## ordered Ba$_{0.5}$Ca$_{0.5}$ZrO$_{3}$ [No. 38]
DFT-PBEsol results
remark: without LO-TO splitting
top optical phonon: 767 cm⁻¹

## ordered Mg$_{0.5}$Zn$_{0.5}$O [No. 156], +1% biaxial strain in the (0001) plane
DFT-PBE results
remark: without LO-TO splitting
top optical phonon: 508 cm⁻¹

## ordered In$_{0.5}$Ga$_{0.5}$N [No. 156]
MACE-MPA-0 (machine-learned potential) results
remark: without LO-TO splitting
top optical phonon: 634 cm⁻¹

## tetragonal BaTiO3 [P4mm], +2% uniaxial strain along [100]
rigid-ion Morse (force field) results
remark: doubtful; without LO-TO splitting
top optical phonon: 644 cm⁻¹
experimental value: unstrained BaTiO3 (P4mm): highest zone-centre phonon = 515 cm⁻¹ (single crystal, Raman)

## MgZn$_{2}$O$_{3}$ [No. 156]
DFT (LDA) results
remark: without LO-TO splitting
top optical phonon: 605 cm⁻¹

## AlB$_{5}$P$_{6}$ [No. 187]
PBE+D3(BJ) results
remark: without LO-TO splitting
top optical phonon: 946 cm⁻¹

## Pb$_{3}$HfNb$_{2}$O$_{9}$ [No. 65]
MACE-MPA-0 (machine-learned potential) results
remark: without LO-TO splitting
top optical phonon: 634 cm⁻¹

## RhBi [No. 194], on the lattice of PtBi
CHGNet 0.3.0 (machine-learned potential) results
remark: without LO-TO splitting
top optical phonon: 128 cm⁻¹

## B2 ScRu [Pm-3m]
DFT-PBEsol results
remark: without LO-TO splitting
top optical phonon: 220 cm⁻¹

## CdHgTe2 [P3m1], +1% uniaxial strain along [11-20]
Stillinger-Weber (force field) results
remark: without LO-TO splitting
top optical phonon: 198 cm⁻¹

## Ca$_{6}$BiPbN$_{2}$ [No. 225]
DFT (LDA) results
remark: without LO-TO splitting
top optical phonon: 409 cm⁻¹

## Pd$_{3}$Pt$_{5}$ [No. 139]
PET-OMat-S (machine-learned potential) results
remark: without LO-TO splitting
top optical phonon: 213 cm⁻¹

## ordered In$_{0.5}$Al$_{0.5}$As$_{0.25}$Sb$_{0.75}$ [No. 25], -1.6% biaxial strain in the (100) plane
DFT-PBEsol results
remark: without LO-TO splitting
top optical phonon: 327 cm⁻¹

## inverse perovskite La$_{3}$InN, -2% biaxial strain in the (001) plane
DFT (r2SCAN) results
remark: without LO-TO splitting
top optical phonon: 327 cm⁻¹

## 2H-CuGaO2 [P63/mmc], +2% biaxial strain in the (0001) plane
DFT (r2SCAN) results
remark: without LO-TO splitting
top optical phonon: 758 cm⁻¹
experimental value: unstrained CuGaO2 (rhombohedral delafossite, R-3m): highest zone-centre phonon = 729 cm⁻¹ (Raman spectroscopy)

## Cu3Au-type La$_{3}$In, +2% biaxial strain in the (110) plane, other dimensions held
MACE-MPA-0 (machine-learned potential) results
remark: without LO-TO splitting
top optical phonon: 85 cm⁻¹